DFT results

formula	space group	system	measured	theory	remark	result
InLa2	Pnma	(001) surface, t_film = 9.8 Å	-	r²SCAN	-	workfunction 3.25 eV
Ga4ScV2	I4/mmm	(101) surface, t_film = 4.0 Å	-	DFT-LDA	-	workfunction 4.83 eV
Co3Ru2	-	(001)-oriented slab, ~13 Å thick ({110} of the parent cubic lattice), outermost Ru replaced by Ir	-	GGA-PBEsol	-	density of states N(E) averaged over approximately EF ± 0.2 eV 1.503 states/eV per atom; spin polarization P close to the Fermi level -21.70 %; maximum spin magnetic moment on a single atom 1.566 Bohr magnetons
Sb3SiTi2	P-4m2	Bi_Sb (9-fold site), site fraction 1/12	-	r²SCAN	-	density of states N(E) averaged over approximately EF ± 0.4 eV 0.383 states/eV per atom
Hf3Zr2TiAg6	Cmm2	-	-	DFT-LDA	-	volume per atom 17.9 Å³/atom
Au4Ba2Ge3Mg	P-4m2	neutral Au_Ge (4-fold site), pure-element reservoirs, 30-atom supercell	-	GGA-PBEsol	-	E_form 0.43 eV
InN3Sc2	Pmmm	Al_In, site fraction 1/4	-	rev-vdW-DF2	doubtful: it includes the strain energy of another functional's geometry	substitutional energy -2.87 eV
Pt2CuIn4	R-3m	Ag substituting for Pt, 1 in 8	-	GGA-PBEsol	-	density of states N(E) averaged over approximately EF ± 0.4 eV 0.430 states/eV per atom
O3PrV	Pm-3m	-	-	r²SCAN	-	magnetization M 0.80 μ_B/atom
BaF6V	R-3m	In_V, 12.5% In-doped	-	r²SCAN	-	M_tot per cell 6 Bohr magnetons; maximum spin magnetic moment on a single atom 0.733 Bohr magnetons
CaBiO2Cl	P21/m	(010) surface, 8.2 Å film	-	DFT-LDA	doubtful: it includes the strain energy of another functional's geometry	E_surf 0.68 J m⁻²
Fe3Ge3Mn2	R-3m	-	-	DFT-LDA	-	calculated energy band gap 0.00 eV
BFe2	I4/mcm	-	ordered moment = 1.9 μB (tetragonal CuAl2-type, for Fe)	GGA-PBEsol	-	density of states N(E) averaged over approximately EF ± 0.4 eV 0.874 states/eV per atom; spin polarization P close to the Fermi level -4.77 %; maximum spin magnetic moment on a single atom 1.694 Bohr magnetons
Se3TeZn4	Amm2	-	-	DD-RSH-CAM	-	calculated maximum bandgap in the neighbourhood of the Fermi energy 2.213 eV; calculated HOMO-LUMO energy gap ΔEHL 2.213 eV
CaSbO4	P-1	(110) surface, 11.4 Å film	-	HSE	-	calculated minimum vertical band gap 4.300 eV
YHOSe	P21/m	(010) surface, 11.8 Å film	-	r²SCAN	-	CBM depth below vacuum 2.27 eV
AlMo3N6W2	P3m1	neutral v_W (site 1 of 2), pure-element reservoirs, 48-atom supercell	-	DFT-LDA	doubtful: it includes the strain energy of another functional's geometry	E_form 1.50 eV
Mg2WMoO6	R3	Zn substituting for Mg (site 1 of 2), 1 in 8	-	r²SCAN	-	spin polarization P close to the Fermi level -81.55 %; M_tot per cell 8 Bohr magnetons; maximum spin magnetic moment on a single atom 1.735 Bohr magnetons
As3BiCa8O2	Amm2	-	-	SCAN	-	hole eff. mass (directional harmonic avg.) 0.323 m0
BrEuO	P4/nmm	-	-	HSE	-	maximum spin magnetic moment on a single atom 5.910 Bohr magnetons
AgAu5CaLa2	Amm2	-	-	GGA-PBEsol	-	volume per atom 22.9 Å³/atom
VNi6In	P4/mmm	neutral N interstitial, 32-atom cell, from the pure elements	-	r²SCAN+rVV10	-	E_form 0.26 eV
Ag6Ba2Sr	P-31m	neutral H_i, pure-element reservoirs, 27-atom supercell	-	HSE	doubtful: it includes the strain energy of another functional's geometry	E_form 0.06 eV
Ag3GeS4	Pmn21	neutral v_S (site 2 of 3), pure-element reservoirs, 32-atom supercell	-	GGA-PBEsol	-	E_form 1.14 eV